TbTaB4 in P6/mmm by PBE => energy of formation -0.74 eV per atom
LiMnPO4·3H2O in P31c by r2SCAN+U+rVV10 => energy of formation -1.67 eV per atom
ThRhIrZn in P4/nmm by r2SCAN => energy of formation -0.57 eV per atom
Rb4Ni2O7 in P-3m1 by r2SCAN => energy of formation -0.99 eV per atom
YOCl in R-3m by r2SCAN => energy of formation -3.44 eV per atom [measured: YOCl (P4/nmm): formation enthalpy = -1020 kJ/mol (powder, 298 K, oxide melt drop solution calorimetry)]
K2AgPdF6 in I4/m by r2SCAN => energy of formation -2.12 eV per atom
RbGeBr3 in R3m by r2SCAN+rVV10 => energy of formation -1.17 eV per atom
Bi3O3ClF2 in Aem2 by PBE => energy of formation -1.61 eV per atom
BaSrOs2O6 in P4/mmm by r2SCAN => energy of formation -1.91 eV per atom
FeTiO3 in P-31c by r2SCAN+U => energy of formation -2.53 eV per atom [measured: FeTiO3 (ilmenite, R-3): formation enthalpy = -288.5 kcal/mol]
PaUO4Cl2 in Cm by r2SCAN+rVV10 => energy of formation -3.25 eV per atom
BaZrS3 in Cmc2_1 by r2SCAN+rVV10 => energy of formation -2.08 eV per atom
Fe3Al2 in R-3m by r2SCAN => energy of formation -0.14 eV per atom
NbV4O5 in I4/m by r2SCAN+U => energy of formation -1.71 eV per atom
IrO2H in Pnnm by optB86b-vdW => energy of formation -0.78 eV per atom
H7P3O5Cl2 in P1 by r2SCAN+D3 => energy of formation -1.04 eV per atom